{"compound": "beryllium magnesium oxide (Be3MgO4)", "space_group": "I-42m", "system": "(100)-plane biaxial strain: -0.5%", "method": "PBE0", "calculated direct gap Eg,dir [eV]": 8.488}
{"compound": "indium telluride (InTe)", "space_group": "P63/mmc", "system": "(0001)-plane biaxial strain: -2.4%", "method": "PBE+D3(BJ)", "a [angstrom]": 4.209, "unit cell dimension c [angstrom]": 17.77, "ρ_calc [g cm⁻³]": 5.906, "average nearest-neighbour interatomic distance [angstrom]": 2.807, "minimum distance from Te to its nearest neighbors [angstrom]": 2.837, "distance from tellurium to the furthest atom in its first coordination sphere [angstrom]": 2.837, "measured": "unstrained InTe (I4/mcm): density = 6.29 g/cm³ (298 K)"}
{"compound": "Si3Ge3N8", "space_group": "Pm", "system": "-2.4% biaxial strain in the (001) plane", "method": "PBE", "a [angstrom]": 7.679, "lattice parameter b [angstrom]": 2.941, "unit cell dimension c [angstrom]": 7.952, "ρ_calc [g cm⁻³]": 4.364, "average nearest-neighbour interatomic distance [angstrom]": 1.758, "minimum distance from Si to its nearest neighbors [angstrom]": 1.717}
{"compound": "Zr4H5", "space_group": "P-42m", "method": "PET-OMat-S (machine-learned potential)", "elastic modulus C11 [GPa]": 119.8, "elastic modulus C12 [GPa]": 122.0, "elastic modulus C13 [GPa]": 110.6, "elastic modulus C33 [GPa]": 152.9, "elastic modulus C44 [GPa]": 32.96}
{"compound": "HfTi2Nb2N5", "space_group": "R3m", "method": "PBE", "remark": "doubtful", "density of states within about 0.2 eV of the Fermi energy [states/eV per atom]": 0.387}
{"compound": "C8GeSi7", "space_group": "P3m1", "system": "uniaxial [0001] strain of +1%", "method": "rVV10", "directional harmonic mean hole mass ⟨1/mh*⟩⁻¹ [m_0]": 0.603, "energy relative to the unstrained structure [meV atom⁻¹]": 1.670, "uniaxial tensile stress (negative in compression) [GPa]": 4.914}
{"compound": "intermetallic Fe2Co", "space_group": "Fmmm", "system": "(010)-plane biaxial strain: +0.75%", "method": "PBEsol", "total magnetic moment per atom [μB per atom]": 2.23}
{"compound": "Ca3VN3", "space_group": "Cmcm", "method": "PBEsol", "atomic volume [Å³/atom]": 15.5, "measured": "volume = 16.02 Å³/atom (diffraction)"}
{"compound": "intermetallic MgNi2Ga", "space_group": "Fm-3m", "method": "WC", "density of states within about 0.2 eV of the Fermi energy [states/eV per atom]": 0.597, "Fermi-surface average of vF [10⁵ m/s]": 5.439}
{"compound": "Ge2O6SnTi", "space_group": "P4mm", "method": "WC", "calculated direct gap Eg,dir [eV]": 2.427}
{"compound": "otavite (CCdO3)", "method": "PBEsol", "effective mass of electrons [m_0]": 0.56}
{"compound": "intermetallic MnFe4Pd2Ni3", "space_group": "P4mm", "method": "PBEsol", "density of states within about 0.2 eV of the Fermi energy [states/eV per atom]": 0.793, "spin polarization ratio near the Fermi energy [%]": -51.20, "largest local spin magnetic moment μ_spin [μB]": 3.354}
{"compound": "intermetallic LuBi2", "space_group": "Cmce", "method": "revPBE", "density of states within about 0.4 eV of the Fermi energy [states/eV per atom]": 0.404}
{"compound": "Hf2S3Se", "space_group": "P3m1", "method": "r2SCAN+rVV10", "effective mass of electrons [m_0]": 0.60}
{"compound": "cesium sodium hydride (CsNaH2)", "space_group": "R-3m", "method": "PET-OMat-S (machine-learned potential)", "E_form [eV per atom]": -0.10}
{"compound": "dolomite-type B2O6SnSr", "method": "PBE", "softest optical mode frequency at q = 0 (negative if unstable) [cm^-1]": 114.9, "direction-averaged optical dielectric constant": 3.207, "isotropically averaged refractive index n(λ → ∞)": 1.791, "birefringence n∥ − n⊥ relative to the optic axis": -0.150}
{"compound": "hafnium zirconium tantalum nitride (HfZr2Ta3N6)", "space_group": "Pmm2", "system": "(010)-plane biaxial strain: -1%", "method": "r2SCAN+SOC", "density of states within about 0.4 eV of the Fermi energy [states/eV per atom]": 0.350}
{"compound": "BeF2", "space_group": "P6222", "method": "PBEsol", "calculated direct gap Eg,dir [eV]": 8.198}
{"compound": "hafnium zirconium carbide (HfZrC2)", "space_group": "R-3m", "method": "PBE", "density of states within about 0.2 eV of the Fermi energy [states/eV per atom]": 0.147}
{"compound": "calcium magnesium tungsten oxide (Ca2MgWO6)", "space_group": "Fm-3m", "method": "HSE06", "calculated bandgap energy [eV]": 4.09}
{"compound": "FeKO8Si3", "space_group": "P-1", "method": "PBE+U", "atomic volume [Å³/atom]": 15.2}
{"compound": "hafnium zirconium tantalum silicide (Hf4ZrTa5Si6)", "space_group": "P3", "method": "PBEsol", "a [angstrom]": 7.674, "unit cell dimension c [angstrom]": 5.320, "ρ_calc [g cm⁻³]": 11.49, "average nearest-neighbour interatomic distance [angstrom]": 2.644, "minimum distance from Ta to its nearest neighbors [angstrom]": 2.625, "distance from tantalum to the furthest atom in its first coordination sphere [angstrom]": 2.945}
{"compound": "Ge3Si5", "space_group": "Pmm2", "system": "+3% biaxial strain in the (001) plane, other dimensions held", "method": "Tersoff (force field)", "softest optical mode frequency at q = 0 (negative if unstable) [cm^-1]": 115.7}
{"compound": "BaHI", "space_group": "P4/nmm", "system": "[100], [001] shear strain component = +1.12%", "method": "r2SCAN", "directional harmonic mean hole mass ⟨1/mh*⟩⁻¹ [m_0]": 0.729}
{"compound": "NbZrO4", "space_group": "P-4m2", "system": "+1.5% biaxial strain in the (100) plane", "method": "PBE", "unit cell dimension c [angstrom]": 5.252, "ρ_calc [g cm⁻³]": 6.049, "average nearest-neighbour interatomic distance [angstrom]": 2.051, "minimum distance from Nb to its nearest neighbors [angstrom]": 2.026, "distance from niobium to the furthest atom in its first coordination sphere [angstrom]": 2.055, "εzz (z normal to the (100) plane) [%]": -1.074}
{"compound": "nickel niobium germanide (Ni4NbGe3)", "space_group": "Pm", "method": "LAK", "calculated bandgap energy [eV]": 0.00}
{"compound": "Cs2AgInCl6 double perovskite", "space_group": "Fm-3m", "method": "PBEsol", "softest optical mode frequency at q = 0 (negative if unstable) [cm^-1]": 35.28}
{"compound": "lithium niobium sulfide (LiNbS3)", "space_group": "R-3", "method": "WC", "directional harmonic mean hole mass ⟨1/mh*⟩⁻¹ [m_0]": 0.796}
{"compound": "intermetallic Cd3Ti", "space_group": "Fm-3m", "system": "at a pressure of 8 GPa", "method": "optB88-vdW", "atomic volume [Å³/atom]": 18.2}
{"compound": "calcium hafnium arsenide (CaHfAs2)", "space_group": "R-3m", "method": "SCAN", "density of states within about 0.2 eV of the Fermi energy [states/eV per atom]": 0.123}
{"compound": "L10 AuCu", "system": "at a pressure of 6 GPa", "method": "PBE", "dilatation ΔV/V [%]": -3.786}
{"compound": "intermetallic IrNi3Sn4", "space_group": "R3m", "method": "LDA", "E_form [eV per atom]": -0.17}